Simulation summary

In experiments on BiInO3 (Pnma), the static permittivity is 45 (film, impedance analyser). r2SCAN meta-GGA predicts that bismuth indate (BiInO3) [Pna2_1] (under biaxial strain of +1.2% in the (001) plane) has a static dielectric constant of 54.6.

r2SCAN+D3(BJ)-ATM gives potassium metaaluminate (KAlO2) [P6_3/mmc] a static dielectric constant of 8.9.

DFT (PBEsol) gives InAu2AsS4 [P1] (keeping the InAu2AsSe4 lattice) a static dielectric constant of 12.3.

r2SCAN meta-GGA gives BaSrLuAsO6 [F-43m] a static dielectric constant of 22.2.